Computed values

TlGaSeTe in No. 187
functional: PBE+D3(BJ)
bulk modulus: 26 GPa

Sr$_{2}$CaGa$_{3}$Si$_{3}$H$_{3}$ in No. 146
functional: r²SCAN
remark: without LO-TO splitting
top zone-centre optical mode: 1175 cm-1

WSeTe, sheet, +0.5% biaxial strain in its plane
functional: GGA-PBEsol
ΔE vs. the undeformed cell: 0.565 meV per atom
mean in-plane 2D stress (positive = tensile): 0.649 N/m

CoPt2NiSi4 in Pm, on the lattice of CoPt2NiGe4
functional: r²SCAN+rVV10
mean density of states in a window of roughly ±0.2 eV centred on E$_{F}$: 0.342 states/eV per atom

Ag3Cu3Al2 in R-3m
functional: GGA-PBE
remark: doubtful: the k-mesh, or the interpolation on it, may be too coarse
mean density of states in a window of roughly ±0.2 eV centred on E$_{F}$: 0.282 states/eV per atom

SiGe in No. 156, +2.4% uniaxial strain along [11-20]
functional: PET-OMat-S (machine-learned potential)
remark: without LO-TO splitting
top zone-centre optical mode: 462 cm-1
experiment: Si0.5Ge0.5 (diamond-type random alloy, Fd-3m): highest zone-centre phonon 490 cm⁻¹ (film, 300 K, Raman scattering)

Ta$_{2}$O$_{5}$ in No. 65
functional: MACE-MPA-0 (machine-learned potential)
remark: without LO-TO splitting
top zone-centre optical mode: 808 cm-1

skutterudite CoAs3 in Im-3, +4.5% shear strain between [001] and [110]
functional: r²SCAN
average distance from each atom to its closest neighbor: 2.314 Å
shortest bond length from As to its first coordination sphere: 2.303 Å
longest As–X distance (X = first-shell neighbor): 2.598 Å

Bi2O2Se in I4/mmm
functional: HSE06@PBE
calculated energy gap: 1.06 eV

hexagonal Mo2SSeTe2 in P-6m2, P-6m2 chemical order, 0% hetero-pairs
functional: r²SCAN
remark: doubtful: it includes the strain energy of another functional's geometry
heat of formation: -0.54 eV per atom

Mg$_{4}$HfTiO$_{8}$ in No. 17, +0.8% biaxial strain in the (001) plane
functional: HSE
calculated energy gap: 5.34 eV

NaCuNb$_{2}$O$_{6}$ in No. 146
functional: SevenNet-l3i5 (machine-learned potential)
heat of formation: -2.09 eV per atom